Calculated properties

[HSE06@PBE] cubic Br6K2Pt (111), 6.1 Å slab: calculated band gap = 2.61 eV
[PW91] Pt-Sn compound PtSn4 in No. 68, (110) facet, 8.5 Å slab: calculated band gap = 0.00 eV; vs experimental value: bulk PtSn4 (orthorhombic PtSn4 type, Ccce): band gap 0 eV (metallic, no gap)
[GLLB-SC] Na2PdC2 (sodium palladium carbide) in No. 164, (11-20) facet, 8.9 Å slab: calculated band gap = 2.22 eV; vs experimental value: bulk Na2PdC2 (P-3m1): smallest direct gap 2.09 eV (powder, diffuse reflectance)
[HSE06@PBE] AsB4PSb2 in No. 111: calculated band gap = 1.33 eV
[HSE06@PBE] Al2AsGaP2 (010) in No. 44, 5.9 Å slab: calculated band gap = 0.86 eV
[PBEsol] Ga4GeS8 (110) in No. 12, 7.0 Å slab (remark: doubtful: the cells may differ in a second way, such as a distortion that only some of them made, so their differences needn't come from the stated change): calculated band gap = 1.93 eV
[PBE+D3(BJ)] MnCo2O6 (manganese cobalt oxide) in No. 12, 2D slab, 1-layer-thick film: calculated band gap = 0.00 eV
[LDA] PtNiSi2 (platinum nickel silicide) in No. 26, (010) facet, 11.5 Å slab: calculated band gap = 0.00 eV
[PBEsol0] GeO4Ti in No. 150: calculated band gap = 6.28 eV
[LDA] SnPtS2Se2 in C2/m, sheet, 1 layer: calculated band gap = 1.17 eV
[PBEsol+D3(BJ)] ZnCdO2 in P-4m2: calculated band gap = 0.00 eV
[PBEsol] Ag-In compound AgIn in No. 187, (11-20) facet, 7.9 Å slab: calculated band gap = 0.00 eV
[PBE0@PBE] ordered Cd0.25Zn0.75O in No. 38: calculated band gap = 2.70 eV; vs experimental value: Cd0.25Zn0.75O (alloy, P63mc): band gap 2.46 eV (film, near-band-edge luminescence)
[PBE] B4Ga2InN8Sc in No. 5: calculated band gap = 2.58 eV
[PBE+D3(BJ)] HgSeSnTe in No. 160, 2D slab, 1-layer-thick film: calculated band gap = 0.15 eV
[r2SCAN] GeSiW (100) in No. 107, 9.8 Å slab: calculated band gap = 0.00 eV